DFT results

Crystal, Space group, System, Functional, Result, expt.
orthorhombic CdMgSTe, "I2_12_12_1, orthorhombic", "arsenic atom occupying a sulfur lattice site (As_S), 1 out of 8", AM05, calculated widest gap near the Fermi level 0.884 eV; calculated gap between filled and empty levels 0.024 eV, -
triclinic Mo4S2Se3Te3, "P1, triclinic", -, r²SCAN0, calculated widest gap near the Fermi level 1.960 eV; calculated gap between filled and empty levels 1.960 eV, -
Ag2HgSnSe2Te2, C2, -, hybrid DFT (HSE06), calculated widest gap near the Fermi level 0.381 eV; calculated gap between filled and empty levels 0.381 eV, -
Ba2SeTe, P4/mmm, "neutral Ba vacancy (next to 4 Se and 2 Te), 32-atom cell", hybrid DFT (HSE06), calculated widest gap near the Fermi level 2.221 eV; net spin moment of the cell 2 μB; largest spin moment on one atom 0.262 μB, -
β-zinc diphosphide, -, "lead atom occupying a phosphorus lattice site (Pb_P) (site 3 of 4), 1 out of 16", r²SCAN+SOC, calculated widest gap near the Fermi level 0.408 eV; calculated gap between filled and empty levels 0.000 eV, "undoped ZnP2 (P21/c): band gap 1.6 eV (a direct gap, at an unstated temperature, from exciton absorption spectra)"
rhombohedral Zn2SeTe, "R3m, rhombohedral", -, vdW-DF3-opt1, calculated widest gap near the Fermi level 0.359 eV; calculated gap between filled and empty levels 0.359 eV, "ZnSe0.5Te0.5 (alloy, F-43m): band gap 2.12 eV"
trigonal W2SSeTe2, "P3m1, trigonal", "neutral selenium-site vacancy (V_Se), 24-atom supercell", GW (G₀W₀@HSE06), calculated widest gap near the Fermi level 0.871 eV; calculated gap between filled and empty levels 0.871 eV, -
trigonal LaLi2NaP2, "P-3m1, trigonal", "palladium atom occupying a lithium lattice site (Pd_Li), 1 out of 18", DFT (r2SCAN), calculated widest gap near the Fermi level 0.911 eV; calculated gap between filled and empty levels 0.000 eV, -